Simulation summary

LiBeN in P21/c by r2SCAN+D3(BJ)-ATM => volume 8 Å³ per atom [experiment: volume = 8.58 Å³/atom (diffraction)]
Sc5InSb2Te4 in P1 by SevenNet-l3i5 (machine-learned potential) => volume 27 Å³ per atom
dichromium boride in I4/mcm by r2SCAN => volume 9 Å³ per atom [experiment: volume = 9.67 Å³/atom (diffraction)]
BaCaZnNSb in P2_1/m by r2SCAN => volume 25 Å³ per atom
ordered Sc3Hf0.5Zr0.5 in Pmm2 by HSE06 => volume 24 Å³ per atom
Sn in P63/mmc by r2SCAN => volume 35 Å³ per atom [experiment: Sn (I41/amd): volume = 27.05 Å³/atom (diffraction)]
TaWGe in P-62m by r2SCAN-L => volume 16 Å³ per atom
Ba2Sr2PbTe5 in Amm2 by PET-MAD-S 1.6 (machine-learned potential) => volume 40 Å³ per atom
Ti3Ni in P4/mmm by EAM (force field) => volume 16 Å³ per atom
NaNiO6I in P312 by PBEsol => volume 12 Å³ per atom
InAl2Sb3 in C2 by SevenNet-l3i5 (machine-learned potential) => volume 32 Å³ per atom
Sn4Cd2Te5S in Cmmm by HSE06 => volume 30 Å³ per atom
SrMgAu in Pnma by PET-OMat-S (machine-learned potential) => volume 27 Å³ per atom
Pb3Zn2Sn3S8 in Cm by PET-MAD-S 1.6 (machine-learned potential) => volume 25 Å³ per atom
CoPtAl2 in P2_1 by HSEsol => volume 13 Å³ per atom
BaMgPb in P4/nmm by HSE12 => volume 34 Å³ per atom
CoRhNi2Cu3 in P2_1/m by r2SCAN => volume 12 Å³ per atom
YScGe2 in Pmc2_1 by PBEsol => volume 20 Å³ per atom
TiMo4 in R-3m by r2SCAN+rVV10 => volume 16 Å³ per atom
ZrTiGe2O8 in I-4 by rigid-ion Morse (force field) => volume 11 Å³ per atom
Sr3PbTe4 in P4/mmm by r2SCAN => volume 37 Å³ per atom
Hg3TeSe2 in Pm by PET-OMat-S+D3(BJ) (machine-learned potential) => volume 31 Å³ per atom
Ag2Zn3Ga2 in C2/m by PET-OMAD-S (machine-learned potential) (remark: doubtful: it relaxed to a cell whose proportions differ from the given one's by over 8%) => volume 16 Å³ per atom
Sr2GaSbP in P2_1/m by PBEsol => volume 29 Å³ per atom
NaCP in Pmmn by PET-OMat-S (machine-learned potential) => volume 24 Å³ per atom
PdCuBr6 in C2/m by rev-vdW-DF2 => volume 27 Å³ per atom
Ta3Ni4 in I4/mmm by EAM (force field) (remark: doubtful: it relaxed to a cell whose proportions differ from the given one's by over 8%) => volume 14 Å³ per atom
HfGaAl2 in Fmmm by SevenNet-0 (machine-learned potential) => volume 17 Å³ per atom
Pd5Sn in C2/m by PBEsol => volume 15 Å³ per atom
BaCaBiBr in R-3m by HSE06 => volume 40 Å³ per atom
RhAsS in P213 by r2SCAN => volume 16 Å³ per atom
K2NaCrH6 in Fm-3m by PBEsol => volume 13 Å³ per atom